Simulation summary

At the r2SCAN+U level, NaYNiWO6 (P21) shows a calculated band-gap energy of 3.49 eV.

According to HSE06, RbCuCl2 (C2/c) has a calculated band-gap energy of 3.81 eV.

At the HSE06 level, K2Pb(SO4)2 (R-3m) shows a calculated band-gap energy of 6.00 eV.

According to r2SCAN, CeNiAl4Ge2 (R-3m) has a calculated band-gap energy of 0.00 eV.

At the DD-r2SCANH with spin-orbit coupling level, BaBeSi2Te6 (P1) shows a calculated band-gap energy of 1.91 eV.

According to r2SCAN, CaLuIr4B4 (F222) has a calculated band-gap energy of 0.00 eV.

According to r2SCAN+rVV10, CdSiAs2 (cadmium silicon diarsenide) (Pna21) has a calculated band-gap energy of 1.28 eV. In experiments on CdSiAs2 (I-42d), the band gap is 1.55 eV.

According to PBE, BaMg2FeTe4Br (I4/mcm) has a calculated band-gap energy of 0.00 eV.

According to HSE06, Be5Se4I2 (P-4m2) has a calculated band-gap energy of 2.94 eV.

At the HSE06 level, BaFe2O4 (barium monoferrite) (P6322) shows a calculated band-gap energy of 4.59 eV.

According to PBE, LiCa2Ag intermetallic (Fm-3m) has a calculated band-gap energy of 0.00 eV.

At the r2SCAN level, Ag2RhO2(AsO4) (P-1) shows a calculated band-gap energy of 0.39 eV.